intermetallic Pt3NiCu8 (Pmmm, no. 47), uniaxially strained by +1.5% along [100] by GGA-PBEsol -> lattice parameter along the a axis 3.720 angstrom, lattice parameter b 3.657 angstrom, lattice parameter c 10.92 angstrom, theoretical density 12.89 g/cm^3, average nearest-neighbor distance ⟨d_NN⟩ 2.574 angstrom, shortest Cu–neighbor distance in the first coordination shell 2.560 angstrom
AgGaOS (Pmm2, no. 25) by PW91 -> DOS within ~0.2 eV of E_F 0.126 states/eV per atom
Mn3Co3Pt2 (P4mm) by r²SCAN (remark: not the ground state; doubtful: it includes the strain energy of another functional's geometry) -> formation energy per atom -0.3 eV atom⁻¹
intermetallic HfCoCuAl (Pmm2, no. 25), same cell size and shape as TiCoCuAl by DFT-LDA -> calculated band gap 0.0 eV
ordered InP0.875As0.125 (Cm, no. 8) by rSCAN (remark: doubtful: it includes the strain energy of another functional's geometry) -> formation energy per atom -0.2 eV atom⁻¹
InGa2AlSe4 (indium gallium aluminum selenide) (P3m1, no. 156), (0001) in-plane biaxial strain of +2% by HSE06@PBE -> calculated band gap 1.1 eV
Fe3Si (iron silicide) (Fm-3m, no. 225) by revPBE -> DOS within ~0.2 eV of E_F 0.797 states/eV per atom, average Fermi velocity 2.301 10⁵ m/s, spin polarization near the Fermi level 5.25 %, maximum local spin moment 2.478 μB [measured: ordered moment 1.35 μB (DO3 ordered, for Fe, polarized neutron diffraction)]
InSc3O6 (indium scandium oxide) (Cm, no. 8), (010) in-plane biaxial strain of +3.6% by GGA-PBEsol -> harmonic average of the effective mass of holes over crystal directions 3.073 m_0, E(ε) − E(0) 28.19 meV per atom, mean biaxial stress (tension positive) 9.875 GPa
CO2Sn2, sheet by r²SCAN (remark: without LO-TO splitting) -> highest-frequency Γ mode without LO–TO splitting 698 1/cm
Ga2GeTe4 (I-4m2, no. 119) by GGA-PBEsol -> theoretical density 6.468 g/cm^3, average nearest-neighbor distance ⟨d_NN⟩ 2.793 angstrom, lattice parameter along the a axis 5.738 angstrom, lattice parameter c 11.27 angstrom, average distance from the Ga site to its 6 nearest neighbors 2.841 angstrom
10H-CSi (P3m1, no. 156), (0001) in-plane biaxial strain of +1.2% by MEAM (force field) -> V/N 11 Å^3/atom [measured: unstrained CSi (P3m1): volume 10.34 Å³/atom (diffraction)]
ordered HgS0.5Se0.5 (P63mc, no. 186) by Stillinger-Weber (force field) -> min. optical phonon freq. at Γ (imag. as negative) 32.80 1/cm
ordered Si0.5Ge0.5 (Cm, no. 8), (010) in-plane biaxial strain of +0.8% by MACE-MPA-0 (machine-learned potential) -> E(ε) − E(0) 1.388 meV per atom, mean biaxial stress (tension positive) 1.265 GPa
MgCdSn2O6 (magnesium cadmium tin oxide) (R3, no. 146), (0001) in-plane biaxial strain of +0.5% by GGA-PBEsol -> m_e* 0.22 m_0
IrFeCTe (Pmn21) by revPBE -> DOS within ~0.2 eV of E_F 0.577 states/eV per atom, maximum local spin moment 1.829 μB
BaZnCO3F2 (P63/m), -3% biaxial strain in the (10-10) plane by GGA-PBEsol -> lattice parameter c 9.480 angstrom, theoretical density 5.220 g/cm^3, average nearest-neighbor distance ⟨d_NN⟩ 1.736 angstrom, shortest Zn–neighbor distance in the first coordination shell 1.995 angstrom, maximum first-shell bond length around zinc 2.027 angstrom, out-of-plane strain ε_⊥ for the (10-10) orientation 2.681 % [measured: unstrained BaZnCO3F2 (P63/m): a = 4.852, c = 9.854 Å (diffraction)]
Cu4InGa3O8 (P-3m1), +1.5% biaxial strain in the (0001) plane by GGA-PBE -> lattice parameter along the a axis 3.150 angstrom, lattice parameter c 23.11 angstrom, theoretical density 5.904 g/cm^3, average nearest-neighbor distance ⟨d_NN⟩ 1.920 angstrom, shortest Cu–neighbor distance in the first coordination shell 1.862 angstrom, maximum first-shell bond length around copper 1.865 angstrom
AuZnP3 (gold zinc phosphide) (C2/m, no. 12), uniaxially strained by +3% along [100] by DFT-LDA -> DOS within ~0.2 eV of E_F 0.232 states/eV per atom
PtNi3Si4 (platinum nickel silicide) (Pm, no. 6), 5 GPa by GGA-PBEsol -> DOS within ~0.2 eV of E_F 0.285 states/eV per atom
NbWMo2S8 (niobium tungsten molybdenum sulfide) (Cm, no. 8), uniaxial [010] strain of +2.4%, laterally clamped by PBE+D3(BJ) -> E(ε) − E(0) 6.048 meV per atom, axial stress under uniaxial loading (tensile positive) 4.920 GPa
ordered ZnS0.5Se0.5 (R3m, no. 160) by r²SCAN -> calculated band gap 2.0 eV
double perovskite CoFeO6Sr2 (Fm-3m, no. 225) by SCAN -> DOS within ~0.2 eV of E_F 0.434 states/eV per atom, spin polarization near the Fermi level -68.09 %, maximum local spin moment 3.038 μB
CN3Ta2V2 (P-6m2, no. 187) by GGA-PBE (remark: doubtful) -> DOS within ~0.2 eV of E_F 0.537 states/eV per atom
Sr3VMnO8 (R3m), +3% biaxial strain in the (0001) plane by GGA-PBEsol -> out-of-plane strain ε_⊥ for the (0001) orientation -1.897 %
GeO8SiSn2 (I-4, no. 82) by GGA-PBEsol -> V/N 10 Å^3/atom
MgAl (P2/m), +0.5% uniaxial strain along [001] by GGA-PBEsol -> V/N 19 Å^3/atom
Sr2InVO6 (strontium indium vanadium oxide) (Fm-3m, no. 225) by GGA-PBEsol (remark: doubtful) -> harmonic average of the effective mass of holes over crystal directions 1.187 m_0
Ruddlesden-Popper O4SnSr2 (I4/mmm, no. 139), (001)-plane biaxial strain: +1%, cell clamped out of plane by PBEsol+D3 -> harmonic average of the effective mass of holes over crystal directions 1.335 m_0
Ca2O6SnTe (C2/m, no. 12), (001) in-plane biaxial strain of +0.5% by GGA-PBE -> lattice parameter along the a axis 10.03 angstrom, lattice parameter b 5.870 angstrom, lattice parameter c 5.745 angstrom, theoretical density 5.059 g/cm^3, average nearest-neighbor distance ⟨d_NN⟩ 2.159 angstrom, shortest Sn–neighbor distance in the first coordination shell 2.098 angstrom
FeAlO3 (R32), at 4 GPa by r2SCAN+rVV10 -> magnetization M 0.0 μ_B/atom [measured: FeAlO3 (orthorhombic, Pna21) at ambient pressure: saturation moment per atom 0.08 μB (powder, approximate, spontaneous magnetization per Fe)]
Ti3Ta5C4 (titanium tantalum carbide) (P3m1, no. 156) by SCAN (remark: doubtful: it includes the strain energy of another functional's geometry) -> formation energy per atom -0.6 eV atom⁻¹
GaCl2 (gallium chloride) (Pnna, no. 52) by GGA-PBE -> m_e* 1.02 m_0